## monoclinic ScCu2InO4 (P2/m, No. 10), +1% biaxial strain in the (001) plane, other dimensions held
mBJ results
remark: doubtful
hole mass (harmonic mean over directions): 4.572 m_e

## monoclinic AlTaO4 (Pc, No. 7), on the lattice of ScTaO4
PBE results
calculated smallest direct gap: 2.883 eV

## cubic Sr2WMoO6 (Fm-3m, No. 225)
LAK results
net moment: 0.20 μB per atom

## orthorhombic DyLaNi2C4 (Amm2, No. 38), +1.2% biaxial strain in the (001) plane
PBEsol results
volume: 12.8 Å³ per atom

## PtSe, nanosheet, on the lattice of PtTe
PBEsol results
calculated band gap: 0.00 eV

## monoclinic LiV6O15 (Cm, No. 8)
PBE+U results
calculated gap between filled and empty bands at the mesh's k-points, which can be wider than the band gap (0 if under 0.1 eV): 0.28 eV

## tetragonal Zn5Se4Te (I-4m2, No. 119)
PBEsol results
volume: 23.5 Å³ per atom

## Sr2HgCrS4 (P4/mmm), +4.5% shear strain between [001] and [100]
PBEsol results
remark: doubtful
mean electron mass: 0.53 electron masses

## monoclinic Mo4SSe7 (Pm, No. 6)
PBE+D3(BJ) results
calculated band gap: 0.72 eV

## orthorhombic HfSnS4 (Cmmm, No. 65), -0.8% biaxial strain in the (001) plane
r²SCAN results
longest distance from S to its first shell of neighbours: 2.628 Å
strain normal to the (001) plane: 0.635 %

## cubic LiCaIn2 (F-43m, No. 216)
revPBE results
density of states within about 0.2 eV of the Fermi level: 0.571 states/eV per atom
mean Fermi velocity: 6.149 10⁵ m/s

## triclinic Si9Ge3N16 (P1, No. 1), -1.5% biaxial strain in the (100) plane, other dimensions held
WC results
calculated band gap: 4.13 eV

## MgGa2GeN4 (I-4), -0.75% biaxial strain in the (001) plane
PET-OMat-S (machine-learned potential) results
remark: without LO-TO splitting
top optical phonon: 676 cm⁻¹

## hexagonal WS2 (P63/mmc, No. 194), on the lattice of WSe2
SCAN results
calculated band gap: 0.69 eV
experiment: unstrained WS2 (2H, P63/mmc): band gap = 1.35 eV (single crystal, 300 K, indirect, optical absorption)

## Mg2ZnO3 (P-3m1), +3% biaxial strain in the (0001) plane
PBEsol results
volume: 9.9 Å³ per atom

## rhombohedral perovskite KNbO3, started as Cc
PBE results
density: 4.459 g/cm³
mean distance to the nearest neighbour: 2.071 Å
lattice constant a: 5.735 Å
lattice constant c: 7.060 Å
shortest distance from Nb to another atom: 1.893 Å
experiment: KNbO3 (Amm2): density = 4.64 g/cm³ (298 K)

## trigonal Al2AsSb (P3m1, No. 156)
GW (G0W0@PBE) results
calculated smallest direct gap: 1.275 eV

## cubic KLaHfBiO6 (F-43m, No. 216)
PBE results
density of states within about 0.2 eV of the Fermi level: 0.219 states/eV per atom

## hexagonal BiSb (P63mc, No. 186)
PBEsol results
density of states within about 0.2 eV of the Fermi level: 0.347 states/eV per atom
mean Fermi velocity: 3.097 10⁵ m/s

## ZrSeTe, nanosheet
PBE results
remark: doubtful
ionization potential: 5.67 eV

## rhombohedral MoMn (R-3m, No. 166)
PBE results
remark: not the ground state
density of states within about 0.2 eV of the Fermi level: 1.247 states/eV per atom
mean Fermi velocity: 3.846 10⁵ m/s
spin polarisation near the Fermi level: 0.08 %
largest spin moment on one atom: 1.717 μB

## Mo2SeS3, nanosheet, +1.2% uniaxial strain along a shortest lattice vector
PBEsol results
remark: doubtful
ionization potential: 5.59 eV

## MoRu2Ni (P-6m2)
PET-OMat-S (machine-learned potential) results
remark: without LO-TO splitting
top optical phonon: 232 cm⁻¹

## eta-Cu2In (P63/mmc), at 10 GPa
r²SCAN results
lattice constant a: 4.312 Å
lattice constant c: 5.168 Å
density: 9.654 g/cm³
mean distance to the nearest neighbour: 2.521 Å
mean distance from the Cu site to its first shell of neighbours: 2.732 Å
experiment: Cu2In (P63/mmc) at ambient pressure: a = 4.294, c = 5.233 Å (powder X-ray diffraction)